First-principles data

Al₉Ni₂TiPt₃ (space group #146) was studied in WC, where its N(E) within ~0.4 eV of EF equals 0.440 states/eV per atom.
Within HSE06 hybrid DFT, the neutral Ti self-interstitial in In₂TiO₅ (indium titanate) (space group #63) (supercell of 32 atoms) is found to have a calculated largest gap near EF of 2.021 eV and a calculated HOMO-LUMO gap of 1.182 eV.
A neutral Al-on-Ti antisite (6-fold site) in Al₂Ta₂Ti₃C₃ (space group #166) (supercell of 40 atoms) was studied in HSE06 hybrid DFT, where its N(E) within ~0.4 eV of EF equals 0.232 states/eV per atom.
A (0 1 0)-oriented surface of Yb₂OS₂ (space group #14) (film 10.0 angstroms in thickness) was studied in r²SCAN+D4 (remark: doubtful: it includes the strain energy of another functional's geometry), where its surface formation energy equals 1.4 J/m^2.
A (1 0 1)-oriented surface of CuHf₄P (space group #124) (film 4.0 angstroms in thickness) was studied in BEEF-vdW, where its workfunction equals 3.9 eV.
Al substituting for Ti (site 1 of 2) in HfTi4Se8Te2 (space group P-3m1) (1 in 12) was studied in r²SCAN+D3(BJ), where its unit-cell edge length a equals 3.623 Å, its c-axis lattice parameter equals 30.58 Å, its ⟨dNN⟩ (dopant site, 6-fold coordination) equals 2.550 Å and its atomic volume change ΔΩ/Ω0 equals -0.422 %.
A (0 0 1)-oriented surface of MoCs₂O₂S₂ (space group #15) (film 8.7 angstroms in thickness) was studied in HSE06 hybrid DFT, where its CBM depth below vacuum equals 2.6 eV.
A neutral Kr interstitial in orthorhombic CsPbCl3 (space group Pnma) (40-atom cell, from the pure elements) was studied in AM05 (remark: doubtful: it includes the strain energy of another functional's geometry), where its E_form equals 0.9 eV.
Within BEEF-vdW, a neutral missing Ga atom (5-fold site) in Ga₂Cu₂Y (space group #129) (30 atoms per supercell, pure elements as reference) (remark: doubtful: it includes the strain energy of another functional's geometry) is found to have an E_form of 1.3 eV.
Within r²SCAN+SOC, Ga₂Pd₄ZrSc (space group #187) is found to have a N(E) within ~0.4 eV of EF of 0.536 states/eV per atom.
Within PET-OMat-S (machine-learned potential), a (1 0 0)-oriented surface of BiSnAg (space group #107) (film 6.7 angstroms in thickness) is found to have a surface formation energy of 0.3 J/m^2.
A sheet of TiTe5 (space group Cmcm) (2 layers) was studied in r2SCAN meta-GGA (remark: doubtful), where its workfunction equals 4.5 eV.
Hf3ZrAl2 (space group P-3m1) was studied in PET-OMAD-S (machine-learned potential), where its incompressibility equals 108 GPa.
Within HSE06 hybrid DFT, ZrRb₂Cl₄Br₂ (space group #12) is found to have a calculated largest gap near EF of 4.412 eV and a calculated HOMO-LUMO gap of 4.412 eV. In experiments on ZrRb2Cl4Br2 (alloy, Fm-3m), the optical gap is 3.78 eV (optical band gap).
Mg₃CdTe₄ (space group #25) was studied in mTASK (remark: doubtful), where its electron effective mass equals 0.33 m0.
Within DFT (PBEsol), MnFe3Co (space group Cm) (remark: doubtful) is found to have a net magnetization of 0.0 μB/atom.
Within TASK, Bi substituting for Te (next to 3 Cd and 1 Mg) in MgCd3S3Te (space group Cm) (1 in 4) (remark: doubtful) is found to have a cell spin magnetic moment of 0.333 μ_B and a maximum local spin moment of 0.084 μ_B.
Within HISS, a neutral interstitial O atom in PdLiH (space group #123) (supercell of 48 atoms) is found to have a N(E) within ~0.4 eV of EF of 0.110 states/eV per atom.
A neutral Al-on-Y antisite in AlZn₄Cu₃Y₂ (space group #115) (supercell of 40 atoms) was studied in SOGGA, where its N(E) within ~0.4 eV of EF equals 0.503 states/eV per atom.
Within HSE06 hybrid DFT, the (100) surface of RbAgHgTe2 (space group C2/m) (13.7 Å film) is found to have a CBM depth below vacuum of 3.3 eV.
Rh₆SrSbAs₃ (space group #187) was studied in HSE06 hybrid DFT, where its N(E) within ~0.4 eV of EF equals 0.380 states/eV per atom.
Within HSE06 hybrid DFT, a Co substitutional on Al in chalcopyrite silver aluminum selenide (6.25% Co-doped) (remark: doubtful) is found to have a calculated largest gap near EF of 1.396 eV. Experimentally, undoped AgAlSe2 (I-42d) has a band gap of 2.55 eV.
SnPd₇P₂ (space group #69) was studied in r2SCAN meta-GGA, where its average volume per atom equals 16 Å^3/atom.
Within r²SCAN+rVV10, Zn substituting for Ni (site 3 of 5) in Ni12Sn3Bi (space group P4/mmm) (4.17% Zn) is found to have a N(E) within ~0.4 eV of EF of 0.616 states/eV per atom.
Within r2SCAN meta-GGA, a (1 1 0)-oriented surface of Al₃Pd₂Co (space group #123) (film 6.2 angstroms in thickness) is found to have a N(E) within ~0.2 eV of EF of 0.461 states/eV per atom, a near-EF spin polarization of -13.11 % and a maximum local spin moment of 1.227 μ_B.
Within HSE06 hybrid DFT, AuCaSrAsO₆ (space group #8) is found to have an excess enthalpy over a mechanical mixture of C2/m Sr₂AuAsO₆ and C2/m Ca₂AuAsO₆ of 9.236 meV/atom.
An Al substitutional on Cr in CrHf₂N₃ (space group #164) (1 of 8 replaced) was studied in DFT (PBEsol), where its energy of substitution equals -0.9 eV.
PdPbF₄ (space group #140) was studied in r2SCAN meta-GGA, where its calculated largest gap near EF equals 1.417 eV and its calculated HOMO-LUMO gap equals 1.417 eV.
A (1 1 0)-oriented surface of Mo₃Ti (space group #225) (film 4.4 angstroms in thickness) was studied in DFT (PBEsol), where its surface formation energy equals 2.8 J/m^2.
Within HSE06 hybrid DFT, a (110) film of AuMgBa₂ (thickness t ≈ 8 Å (ordered-cell indices), Ni substitution at the outermost Au sites) is found to have a calculated band gap of 0.0 eV.
A (0 1 0)-oriented surface of ReUB₄ (space group #65) (film 4.6 angstroms in thickness) was studied in r2SCAN meta-GGA, where its workfunction equals 3.2 eV.
A (101̄0)-oriented surface of InCuY (space group #189) (film 6.4 angstroms in thickness) was studied in PET-MAD-S 1.6 (machine-learned potential), where its surface formation energy equals 1.4 J/m^2.